Calculated properties

Nd2Co3Ga in R-3m / DFT-r2SCAN / atomic volume 17.8 A^3/atom
Nb4Si in #11 / DFT-PBEsol / atomic volume 16.8 A^3/atom
Hf6AlP2 in #14 / r2SCAN+rVV10 / atomic volume 18.2 A^3/atom
Bi2SnS5 in #62 / r2SCAN+rVV10 / atomic volume 24.5 A^3/atom
Fe2AlCrO6 in #33 / r2SCAN+U / atomic volume 10.2 A^3/atom
InMoO3 in #62 / r2SCAN+U / atomic volume 12.0 A^3/atom
NaV(SO4)F2 in #14 / r2SCAN+U / atomic volume 11.9 A^3/atom
ordered CoGe0.5Si0.5 in #4 / DFT-r2SCAN / atomic volume 11.2 A^3/atom
Mg5MnV2O8 in #6 / r2SCAN+U / atomic volume 9.7 A^3/atom
S6O18 in #148 / r2SCAN+D4 / atomic volume 14.5 A^3/atom; vs measured: S6O18 (Pna21): volume = 14.49 Å³/atom (diffraction)
Tl2MgO4 in #227 / DFT-r2SCAN / atomic volume 14.0 A^3/atom
Ca2Fe2TaN5 in #55 / DFT-r2SCAN / atomic volume 12.1 A^3/atom
Pd2AgZn3 in #123, without spin polarization / DFT-r2SCAN / atomic volume 14.5 A^3/atom
SiTeO5 in #82 / r2SCAN+rVV10 / atomic volume 10.7 A^3/atom
DyZr3N2 in #14 / DFT-r2SCAN / atomic volume 17.3 A^3/atom
TiRu3B2 in #156 / DFT-r2SCAN / atomic volume 11.2 A^3/atom
VCuSi in #62 / DFT-r2SCAN / atomic volume 12.6 A^3/atom
ordered K0.75Li0.25Ge in #62 / DFT-HSE06 / atomic volume 31.4 A^3/atom
CoNi in #62 / DFT-PBEsol / atomic volume 10.4 A^3/atom
ScMoSbO6 in #4 / r2SCAN+rVV10 / atomic volume 11.3 A^3/atom
BiAsS3 in #4 / r2SCAN+rVV10 / atomic volume 26.1 A^3/atom
Mg4Si2O7(OH)2·H2O in Imm2 / r2SCAN+rVV10 / atomic volume 11.4 A^3/atom
Ca11Sb10 in #139, without spin polarization / r2SCAN+rVV10 / atomic volume 29.4 A^3/atom
NaCuO in I4/mmm / DFT-r2SCAN / atomic volume 14.8 A^3/atom; vs measured: volume = 15.27 Å³/atom (diffraction)